First-principles data

With PET-OMat-S (machine-learned potential), we obtain for ordered Cd0.5Hg0.5Se in P3m1 (-1.5% [1-100] uniaxial strain) (remark: without LO-TO splitting) a top optical phonon of 169 cm⁻¹.
Calculations on WMoS2Se2 in Pm (-4.5% (001) biaxial strain, out-of-plane dimension fixed) with PBE+D3(BJ) (remark: without LO-TO splitting) yield a top optical phonon of 449 cm⁻¹.
Calculations on CsTiSSe in Pmm2 with PET-OMat-S (machine-learned potential) (remark: without LO-TO splitting) yield a top optical phonon of 309 cm⁻¹.
Calculations on ZnHgSeTe in P3m1 with GGA-PBE (remark: without LO-TO splitting) yield a top optical phonon of 193 cm⁻¹.
Calculations on antiperovskite Sr3SnO (-3% [110] uniaxial strain) with GGA-PBE (remark: without LO-TO splitting) yield a top optical phonon of 259 cm⁻¹.
With SevenNet-l3i5 (machine-learned potential), we obtain for LaLuAl2O6 in I-42m (remark: without LO-TO splitting) a top optical phonon of 726 cm⁻¹.
Calculations on ordered Sc0.75Al0.25N in Cmmm ([001] axis strained by +2%, remaining dimensions unchanged) with GGA-PBEsol (remark: without LO-TO splitting) yield a top optical phonon of 676 cm⁻¹.
With MACE-MPA-0 (machine-learned potential), we obtain for K2TaSbO6 in P4/mmm (remark: without LO-TO splitting) a top optical phonon of 771 cm⁻¹.
With PET-OMat-S (machine-learned potential), we obtain for CdZnSSe in R3m ((0001) biaxial strain, ε = +1%) (remark: without LO-TO splitting) a top optical phonon of 259 cm⁻¹.
Calculations on GaAlNP in Pm with PET-OMat-S (machine-learned potential) (remark: without LO-TO splitting) yield a top optical phonon of 649 cm⁻¹.
Calculations on CsCl-type RuSi in Pm-3m with PET-MAD-S 1.6 (machine-learned potential) (remark: without LO-TO splitting) yield a top optical phonon of 247 cm⁻¹.
With PET-OMAD-S+D3(BJ) (machine-learned potential), we obtain for 4H-SiC (remark: without LO-TO splitting) a top optical phonon of 916 cm⁻¹. In the lab, SiC (3-layer polytype, F-43m) shows a highest zone-centre phonon of 795 cm⁻¹ (Raman).
Calculations on AgCu5Sb2 in Amm2 with SevenNet-l3i5 (machine-learned potential) (remark: without LO-TO splitting) yield a top optical phonon of 201 cm⁻¹.
With GGA-PBE, we obtain for tetragonal Pt2Si ((001) biaxial strain, ε = +1%) (remark: without LO-TO splitting) a top optical phonon of 324 cm⁻¹.
With GGA-PBE, we obtain for ZrCd2 in I4/mmm ((001) biaxial strain, ε = +1.5%) (remark: without LO-TO splitting) a top optical phonon of 144 cm⁻¹.
With r²SCAN, we obtain for HfZrTi2N4 in Pmmm ((010) biaxial strain, ε = +1.6%) (remark: without LO-TO splitting) a top optical phonon of 589 cm⁻¹.